Simulation summary

Calculations on V<sub>4</sub>Pt(10-11) in R-3m (t<sub>film</sub> = 7.0 Å) with TASK yield a work function Φ of 2.73 eV. Calculations on Tl substituting for Hg in Mg2HgZnS4 in P3m1 (1 in 4) with Hartree-Fock yield a total spin magnetic moment of the cell of 1 Bohr magnetons and a maximum site-projected spin moment of 0.340 Bohr magnetons. Calculations on Ti<sub>3</sub>Ru<sub>4</sub>Al in Pmmm with DFT-HSE06 yield a density of states within about 0.4 eV of the Fermi energy of 0.291 states/eV per atom. Calculations on Co<sub>2</sub>NiGa<sub>3</sub> in P-3m1 with DFT-r2SCAN (remark: doubtful) yield a V/N of 11.8 Å3/atom. Calculations on palladium sulfate in C2/c with DFT-HSE06 yield a theoretical largest energy gap near the Fermi level of 3.244 eV and a theoretical highest occupied to lowest unoccupied eigenvalue gap of 3.244 eV. With HLE17, we obtain for PdAgF<sub>4</sub> in P2<sub>1</sub>/c (remark: doubtful: a missing or small moment may come from starting with too little spin, or none) a density of states within about 0.4 eV of the Fermi energy of 0.362 states/eV per atom. With HSE12s, we obtain for ruthenium monoboride(10-10) in P6<sub>3</sub>/mmc (t<sub>film</sub> = 4.9 Å) a theoretical band gap of 0.00 eV. Calculations on TiCuSn<sub>4</sub>(101) in P4/mcc (t<sub>film</sub> = 4.2 Å) with DFT-HSE06 yield a work function Φ of 4.13 eV. Calculations on A15 niobium-tin in Pm-3n with DFT-PBEsol yield a V/N of 18.1 Å3/atom. In the lab, Nb3Sn (Pm-3n) shows a volume of 18.33 Å³/atom (diffraction). Calculations on neutral V<sub>B</sub> in B<sub>2</sub>AsP in P-4m2 (pure-element reservoirs, 32-atom supercell) with DFT-r2SCAN yield a formation energy E<sub>f</sub> of 3.41 eV. With DFT-HSE06, we obtain for neutral V<sub>O</sub> (site 4 of 5) in Sn<sub>3</sub>GeO<sub>5</sub> in P2<sub>1</sub> (cell size N<sub>atoms</sub> = 36) a theoretical largest energy gap near the Fermi level of 2.220 eV and a theoretical highest occupied to lowest unoccupied eigenvalue gap of 2.220 eV. With DFT-PBEsol, we obtain for neutral V<sub>Tl</sub> in Rb<sub>4</sub>TlF<sub>5</sub> in I4 (pure-element reservoirs, 40-atom supercell) a formation energy E<sub>f</sub> of 1.78 eV. Calculations on ScSbS2 in C2/c with PET-OMAD-S (machine-learned potential) yield a Voigt–Reuss–Hill shear modulus of 14.57 GPa, a Young's modulus (Voigt–Reuss–Hill average) of 40.49 GPa, a maximum phonon frequency at Γ (simulation cell) of 348.1 cm⁻¹, a Hill-averaged Poisson ratio of 0.390, a polycrystalline longitudinal sound velocity of 4.397 km s⁻¹ and a polycrystalline transverse sound velocity of 1.867 km s⁻¹. Calculations on Pt4Pd3 in Immm with DFT-r2SCAN yield a unit-cell parameter a of 2.760 angstrom, a length of lattice vector b of 3.938 angstrom and a c-axis length of 19.45 angstrom. Calculations on Fe<sub>Mn</sub> in V<sub>2</sub>MoMn in Fm-3m (1 out of 8) with DFT-HSE06 yield an energy of substitution of -0.51 eV. With DFT-PBEsol, we obtain for Sr<sub>2</sub>HfTe<sub>4</sub>(010) in Pbam (t<sub>film</sub> = 6.6 Å) a surface energy σ of 0.52 J/m².